compound, space group, case, functional, volume [Å3/atom], experiment
C54 TiSi₂, -, (001) plane strained biaxially by -2%, MACE-MPA-0 (machine-learned potential), 13.5, unstrained TiSi2 (Fddd): volume = 14.14 Å³/atom (diffraction)
gray antimony (Sb), -, at 0.5 GPa, PBEsol, 29.5, Sb (R-3m) at ambient pressure: volume = 30.20 Å³/atom (diffraction)
Si2GeSn, P-4m2, -1.5% biaxial strain in the (001) plane, PBEsol, 23.6, -
thiogallate-type CdAl₂Se₄, -, -, PBEsol+D3, 24.9, volume = 25.20 Å³/atom (diffraction)
Pd, "Fm-3m, #225", at 2 GPa, PBEsol, 14.4, Pd (Fm-3m) at ambient pressure: volume = 14.75 Å³/atom (diffraction)
LaPt₅, "P6/mmm, #191", -, PBEsol, 18.3, volume = 18.42 Å³/atom (diffraction)
rock-salt RbF, -, -, SCAN, 22.1, volume = 22.43 Å³/atom (diffraction)
perovskite-type YRh3B, Pm-3m, -, PET-OMat-S (machine-learned potential), 14.8, volume = 14.44 Å³/atom (diffraction)
TiMoGe, "P3m1, #156", -, PBE, 16.7, -
Nb2WCN2, P3m1, -, PBE, 10.8, -
K₂Te, "Fm-3m, #225", -, optB88-vdW, 44.7, volume = 45.15 Å³/atom (diffraction)
Cd₂ZnS₃, "I-4m2, #119", -, PET-OMAD-S+D3(BJ) (machine-learned potential), 22.1, -
SrGaSnH, "P3m1, #156", -, PBEsol, 21.3, volume = 22.59 Å³/atom (diffraction)
CuAl₃, "Cmmm, #65", -, PBEsol, 14.7, -
KMgH₃, "Pm-3m, #221", uniaxially strained by -0.75% along [111], PET-MAD-S 1.6 (machine-learned potential), 12.5, unstrained KMgH3 (Pm-3m): volume = 13.04 Å³/atom (diffraction)
C, Fd-3m, -1.6% biaxial strain in the (001) plane, PET-OMat-S (machine-learned potential), 5.5, "unstrained C (Fd-3m): volume = 5.67 Å³/atom (313 K, diffraction)"